Calculated properties

Task: estimate the PET-OMAD-S (machine-learned potential) result for Si3CGe2 (P3m1).
Answer: mean atomic volume 17.2 Å3/atom

Task: estimate the GGA-PBEsol result for InGaPSb (Cm).
Answer: mean atomic volume 26.8 Å3/atom

Q: What does r²SCAN give for CoMgAs (Pnma)?
A: The mean atomic volume is 14.4 Å3/atom.

Task: estimate the r²SCAN result for Ga3InN2Sb2 (Cm).
Answer: mean atomic volume 19.8 Å3/atom

Task: estimate the MACE-MPA-0 (machine-learned potential) result for Ag6Co2TiZr7 (I4mm).
Answer: mean atomic volume 18.8 Å3/atom

Task: estimate the GGA-PBEsol result for Au2Rh2Sr4CN (I4/mmm).
Answer: mean atomic volume 21.7 Å3/atom

Task: estimate the r²SCAN result for Hg6Cd3ZnS4Te6 (Pm).
Answer: mean atomic volume 30.7 Å3/atom

Task: estimate the r²SCAN result for Li4LaSb3O8 (I4mm).
Answer: mean atomic volume 13.5 Å3/atom

Task: estimate the r2SCAN+D4 result for Ga2Te4Se (C2/m).
Answer: mean atomic volume 30.9 Å3/atom

Task: estimate the GGA-PBEsol result for Sn7In2 (P-31m).
Answer: mean atomic volume 26.4 Å3/atom

Task: estimate the r²SCAN result for rutile tungsten dioxide.
Answer: mean atomic volume 11.1 Å3/atom
Measurements on WO2 (P21/c) find a volume of 11.09 Å³/atom (diffraction).

Task: estimate the HSE result for indium vanadate-V.
Answer: mean atomic volume 10.9 Å3/atom
In experiments on InVO4 (Cmcm), the volume is 13.53 Å³/atom (diffraction).

Task: estimate the GGA-PBEsol result for Pt8Sr3BaGe2Sb6 (Fmm2).
Answer: mean atomic volume 22.2 Å3/atom

Q: What does GGA-PBEsol give for In5LiS4Se4 (P-42m)?
A: The mean atomic volume is 26.0 Å3/atom.

Q: What does MACE-MPA-0 (machine-learned potential) give for AlGaIn2O6 (P1)?
A: The mean atomic volume is 12.0 Å3/atom.

Task: estimate the r²SCAN result for TbHO2 (P21/m).
Answer: mean atomic volume 11.3 Å3/atom